Ba3GeO (No. 221) was studied in LDA, where its arithmetic mean of the Voigt and Reuss shear moduli equals 28.27 GPa, its VRH-averaged elastic modulus E equals 70.68 GPa, its elastic stiffness c11 equals 94.22 GPa, its elastic stiffness c12 equals 23.60 GPa, its elastic stiffness c44 equals 24.35 GPa and its VRH Poisson's ratio equals 0.250. Gd3TiO (P-4m2) was studied in r2SCAN (remark: doubtful), where its arithmetic mean of the Voigt and Reuss shear moduli equals 40.43 GPa, its VRH-averaged elastic modulus E equals 102.0 GPa, its elastic stiffness c11 equals 108.7 GPa, its elastic stiffness c12 equals 56.85 GPa, its elastic stiffness c13 equals 49.87 GPa and its elastic stiffness c33 equals 111.3 GPa. Within r2SCAN, EuAgTeF (No. 129) is found to have an arithmetic mean of the Voigt and Reuss shear moduli of 23.40 GPa, a VRH-averaged elastic modulus E of 61.21 GPa, an elastic stiffness c11 of 93.81 GPa, an elastic stiffness c12 of 32.36 GPa, an elastic stiffness c13 of 41.65 GPa and an elastic stiffness c33 of 63.89 GPa. Hg2GeSiAs4 (Fmm2) was studied in PET-OMat-S (machine-learned potential), where its arithmetic mean of the Voigt and Reuss shear moduli equals 20.42 GPa, its VRH-averaged elastic modulus E equals 54.44 GPa, its VRH Poisson's ratio equals 0.333, its longitudinal sound velocity vl (polycrystalline) equals 3.577 km/s, its aggregate shear-wave velocity VS equals 1.790 km/s and its θD^el equals 201.5 K. Within PET-OMat-S (machine-learned potential), InAl4NP4 (No. 160) is found to have an arithmetic mean of the Voigt and Reuss shear moduli of 29.99 GPa, a VRH-averaged elastic modulus E of 80.24 GPa, an elastic stiffness c11 of 112.0 GPa, an elastic stiffness c12 of 74.64 GPa, an elastic stiffness c13 of 47.93 GPa and an elastic stiffness c33 of 183.1 GPa. Within PET-MAD-S 1.6 (machine-learned potential), Mg2Hg3Se5 (No. 119) is found to have an arithmetic mean of the Voigt and Reuss shear moduli of 14.98 GPa, a VRH-averaged elastic modulus E of 40.58 GPa, an elastic stiffness c11 of 71.41 GPa, an elastic stiffness c12 of 28.72 GPa, an elastic stiffness c13 of 40.98 GPa and an elastic stiffness c33 of 55.37 GPa. Within MACE-MPA-0 (machine-learned potential), Ni3Zn3Ga2 (No. 47) is found to have an arithmetic mean of the Voigt and Reuss shear moduli of 41.34 GPa, a VRH-averaged elastic modulus E of 112.0 GPa, a VRH Poisson's ratio of 0.354, a longitudinal sound velocity vl (polycrystalline) of 4.706 km/s, an aggregate shear-wave velocity VS of 2.236 km/s and a θD^el of 319.8 K. Within PET-OMat-S (machine-learned potential), CsTlCu2Br4 (No. 23) is found to have an arithmetic mean of the Voigt and Reuss shear moduli of 1.95 GPa, a VRH-averaged elastic modulus E of 5.35 GPa, a VRH Poisson's ratio of 0.372, a longitudinal sound velocity vl (polycrystalline) of 1.486 km/s, an aggregate shear-wave velocity VS of 0.671 km/s and a θD^el of 67.25 K. NbCr3Al2C2 (No. 156) was studied in PET-OMat-S (machine-learned potential), where its arithmetic mean of the Voigt and Reuss shear moduli equals 105.0 GPa, its VRH-averaged elastic modulus E equals 257.5 GPa, its elastic stiffness c11 equals 285.5 GPa, its elastic stiffness c12 equals 68.67 GPa, its elastic stiffness c13 equals 108.3 GPa and its elastic stiffness c33 equals 273.2 GPa. BaMgAg2P2O8 (No. 147) was studied in SevenNet-0 (machine-learned potential), where its arithmetic mean of the Voigt and Reuss shear moduli equals 33.88 GPa, its VRH-averaged elastic modulus E equals 89.36 GPa, its elastic stiffness c11 equals 151.9 GPa, its elastic stiffness c12 equals 80.56 GPa, its elastic stiffness c13 equals 51.54 GPa and its elastic stiffness c33 equals 98.93 GPa. Within SevenNet-0 (machine-learned potential), CaAuF5 (No. 2) is found to have an arithmetic mean of the Voigt and Reuss shear moduli of 9.70 GPa, a VRH-averaged elastic modulus E of 23.67 GPa, a VRH Poisson's ratio of 0.220, a longitudinal sound velocity vl (polycrystalline) of 2.547 km/s, an aggregate shear-wave velocity VS of 1.526 km/s and a θD^el of 188.7 K. CsK5P2 (No. 156) was studied in PBEsol, where its arithmetic mean of the Voigt and Reuss shear moduli equals 5.76 GPa, its VRH-averaged elastic modulus E equals 15.29 GPa, its elastic stiffness c11 equals 23.31 GPa, its elastic stiffness c12 equals 14.49 GPa and its elastic stiffness c13 equals 6.77 GPa. Within MACE-MPA-0 (machine-learned potential), La3Hg3Bi4 (I-43d) is found to have an arithmetic mean of the Voigt and Reuss shear moduli of 13.55 GPa, a VRH-averaged elastic modulus E of 37.20 GPa, an elastic stiffness c11 of 63.01 GPa, an elastic stiffness c12 of 41.77 GPa, an elastic stiffness c44 of 15.94 GPa and a VRH Poisson's ratio of 0.373. Within MACE-MPA-0 (machine-learned potential), Ir4NiCu5 (P3m1) is found to have an arithmetic mean of the Voigt and Reuss shear moduli of 85.04 GPa, a VRH-averaged elastic modulus E of 225.7 GPa, an elastic stiffness c11 of 387.5 GPa, an elastic stiffness c12 of 194.2 GPa, an elastic stiffness c13 of 123.2 GPa and an elastic stiffness c33 of 323.1 GPa. CaInAsSe (No. 160) was studied in SevenNet-0 (machine-learned potential), where its arithmetic mean of the Voigt and Reuss shear moduli equals 8.42 GPa, its VRH-averaged elastic modulus E equals 23.38 GPa, its elastic stiffness c11 equals 48.90 GPa, its elastic stiffness c12 equals 25.32 GPa, its elastic stiffness c13 equals 26.60 GPa and its elastic stiffness c33 equals 59.94 GPa. Within SevenNet-l3i5+D3(BJ) (machine-learned potential), C24H15F6O8SbS8 (No. 2) is found to have an arithmetic mean of the Voigt and Reuss shear moduli of 5.06 GPa, a VRH-averaged elastic modulus E of 13.36 GPa and a VRH Poisson's ratio of 0.320. Within EAM (force field), Pt7Ag (No. 225) is found to have an arithmetic mean of the Voigt and Reuss shear moduli of 64.62 GPa, a VRH-averaged elastic modulus E of 179.7 GPa, an elastic stiffness c11 of 334.5 GPa, an elastic stiffness c12 of 242.8 GPa, an elastic stiffness c44 of 81.31 GPa and a VRH Poisson's ratio of 0.390. hafnium(IV) selenide (No. 205) was studied in rev-vdW-DF2, where its arithmetic mean of the Voigt and Reuss shear moduli equals 33.79 GPa, its VRH-averaged elastic modulus E equals 90.20 GPa, its relative total energy (Pnma phase taken as zero) equals 93.21 meV per atom, its VRH Poisson's ratio equals 0.335, its longitudinal sound velocity vl (polycrystalline) equals 4.151 km/s and its aggregate shear-wave velocity VS equals 2.068 km/s. LaPtGa2 (Cmcm) was studied in PET-MAD-S 1.6 (machine-learned potential), where its arithmetic mean of the Voigt and Reuss shear moduli equals 21.47 GPa, its VRH-averaged elastic modulus E equals 58.86 GPa, its VRH Poisson's ratio equals 0.371, its longitudinal sound velocity vl (polycrystalline) equals 3.381 km/s, its aggregate shear-wave velocity VS equals 1.531 km/s and its θD^el equals 184.9 K. Within PET-OMat-S (machine-learned potential), chalcopyrite AGS (No. 122) is found to have an arithmetic mean of the Voigt and Reuss shear moduli of 20.31 GPa, a VRH-averaged elastic modulus E of 54.78 GPa, an elastic stiffness c11 of 80.32 GPa, an elastic stiffness c12 of 53.51 GPa, an elastic stiffness c13 of 51.29 GPa and an elastic stiffness c33 of 71.91 GPa. As measured, it has a shear modulus of 19 GPa, a Young's modulus of 52 GPa, a C11 of 86.5 GPa (chalcopyrite), a C12 of 58.4 GPa (tetragonal, single crystal, 298 K), a C13 of 59.2 GPa (chalcopyrite, Brillouin scattering) and a C33 of 75.1 GPa (chalcopyrite). Within MEAM (force field), Fe5Ni7 (No. 12) is found to have an arithmetic mean of the Voigt and Reuss shear moduli of 72.72 GPa, a VRH-averaged elastic modulus E of 191.7 GPa, a VRH Poisson's ratio of 0.318, a longitudinal sound velocity vl (polycrystalline) of 5.708 km/s, an aggregate shear-wave velocity VS of 2.950 km/s and a θD^el of 436.6 K. Within SevenNet-0 (machine-learned potential), HfPtNi2Al4 (No. 160) is found to have an arithmetic mean of the Voigt and Reuss shear moduli of 33.13 GPa, a VRH-averaged elastic modulus E of 91.40 GPa, an elastic stiffness c11 of 213.8 GPa, an elastic stiffness c12 of 148.1 GPa, an elastic stiffness c13 of 93.61 GPa and an elastic stiffness c33 of 125.3 GPa. AgFeClBr3 (No. 1) was studied in MACE-MPA-0 (machine-learned potential), where its arithmetic mean of the Voigt and Reuss shear moduli equals 2.51 GPa, its VRH-averaged elastic modulus E equals 6.42 GPa, its VRH Poisson's ratio equals 0.278, its longitudinal sound velocity vl (polycrystalline) equals 1.533 km/s, its aggregate shear-wave velocity VS equals 0.850 km/s and its θD^el equals 86.21 K. TiPt2 (No. 141) was studied in MACE-MPA-0 (machine-learned potential), where its arithmetic mean of the Voigt and Reuss shear moduli equals 93.53 GPa, its VRH-averaged elastic modulus E equals 247.2 GPa, its elastic stiffness c11 equals 329.1 GPa, its elastic stiffness c12 equals 198.9 GPa, its elastic stiffness c13 equals 176.2 GPa and its elastic stiffness c33 equals 320.3 GPa. HfCrCN (No. 156) was studied in MACE-MPA-0 (machine-learned potential) (remark: not the ground state), where its arithmetic mean of the Voigt and Reuss shear moduli equals 82.87 GPa, its VRH-averaged elastic modulus E equals 219.8 GPa, its elastic stiffness c11 equals 361.3 GPa, its elastic stiffness c12 equals 122.1 GPa, its elastic stiffness c13 equals 115.0 GPa and its elastic stiffness c33 equals 485.0 GPa. Within EAM (force field), Ti2Cu3 (No. 63) (remark: doubtful: it relaxed to a cell whose proportions differ from the given one's by over 8%) is found to have an arithmetic mean of the Voigt and Reuss shear moduli of 29.98 GPa, a VRH-averaged elastic modulus E of 82.62 GPa, a VRH Poisson's ratio of 0.378, a longitudinal sound velocity vl (polycrystalline) of 4.779 km/s, an aggregate shear-wave velocity VS of 2.117 km/s and a θD^el of 293.6 K. LiIrSn2O6 (No. 146) was studied in r2SCAN, where its arithmetic mean of the Voigt and Reuss shear moduli equals 73.26 GPa, its VRH-averaged elastic modulus E equals 189.1 GPa, its elastic stiffness c11 equals 258.2 GPa, its elastic stiffness c12 equals 110.4 GPa and its elastic stiffness c13 equals 108.2 GPa. In4AlN4As (No. 119) was studied in MACE-MPA-0 (machine-learned potential), where its arithmetic mean of the Voigt and Reuss shear moduli equals 13.56 GPa, its VRH-averaged elastic modulus E equals 38.94 GPa, its elastic stiffness c11 equals 145.6 GPa, its elastic stiffness c12 equals 55.80 GPa, its elastic stiffness c13 equals 95.99 GPa and its elastic stiffness c33 equals 134.1 GPa. half-Heusler zirconium nickel stannide (No. 216) was studied in WC, where its arithmetic mean of the Voigt and Reuss shear moduli equals 79.42 GPa, its VRH-averaged elastic modulus E equals 199.2 GPa, its elastic stiffness c11 equals 257.4 GPa, its elastic stiffness c12 equals 73.60 GPa and its elastic stiffness c44 equals 72.03 GPa. Experiment gives it a shear modulus of 75.1 GPa (half-Heusler, isotropic polycrystal, printed as c44, RUS) and a Young's modulus of 214 GPa (half-Heusler, polycrystal, RUS). Within PET-MAD-S 1.6 (machine-learned potential), CaMg5Se6 (No. 12) is found to have an arithmetic mean of the Voigt and Reuss shear moduli of 41.71 GPa, a VRH-averaged elastic modulus E of 102.4 GPa, a VRH Poisson's ratio of 0.227, a longitudinal sound velocity vl (polycrystalline) of 5.369 km/s, an aggregate shear-wave velocity VS of 3.191 km/s and a θD^el of 378.5 K. Sn4GeTe5 (No. 166) was studied in r2SCAN, where its arithmetic mean of the Voigt and Reuss shear moduli equals 32.80 GPa, its VRH-averaged elastic modulus E equals 79.29 GPa, its elastic stiffness c11 equals 86.48 GPa, its elastic stiffness c12 equals 16.80 GPa, its elastic stiffness c13 equals 32.27 GPa and its elastic stiffness c33 equals 72.65 GPa. Within SevenNet-l3i5 (machine-learned potential), Cr8Pt (I4/mmm) (on the lattice of V8Pt) is found to have an arithmetic mean of the Voigt and Reuss shear moduli of 28.99 GPa, a VRH-averaged elastic modulus E of 80.31 GPa, an elastic stiffness c11 of 173.5 GPa, an elastic stiffness c12 of 107.2 GPa, an elastic stiffness c13 of 90.09 GPa and an elastic stiffness c33 of 138.8 GPa.